SevenNet-l3i5+D3(BJ) (machine-learned potential) gives SiCl3 (space group C2/m) a lowest optical phonon at the zone centre (negative if imaginary) of 24.74 cm⁻¹. PBEsol predicts that β-germanium nitride (space group P6_3/m) ((0001) biaxial strain, ε = -2.4%) has a lattice constant a of 7.863 Å, a lattice constant c of 3.124 Å, a density of 5.439 g/cm³, a mean distance to the nearest neighbour of 1.815 Å, a shortest distance from N to its first shell of neighbours of 1.807 Å and a longest distance from N to its first shell of neighbours of 1.829 Å. Experiment gives unstrained Ge3N4 (rhombohedral, R-3) a density of 5.25 g/cm³ (pycnometry). Experiment gives unstrained Ge3N4 (β, P63/m) a = 8.038, c = 3.074 Å. PBE gives Al4HfZrC5 (space group R3m) a volume of 12 Å³/atom. LDA predicts that Nd2CuO4 (space group I4/mmm) has a density of states within about 0.2 eV of the Fermi level of 2.676 states/eV per atom, a spin polarisation near the Fermi level of 97.27 % and a largest spin moment on one atom of 2.704 μB. When it is measured, the ordered moment is 1.3 μB (for Nd, roughly, at 0.4 K, by neutron scattering, on a single crystal).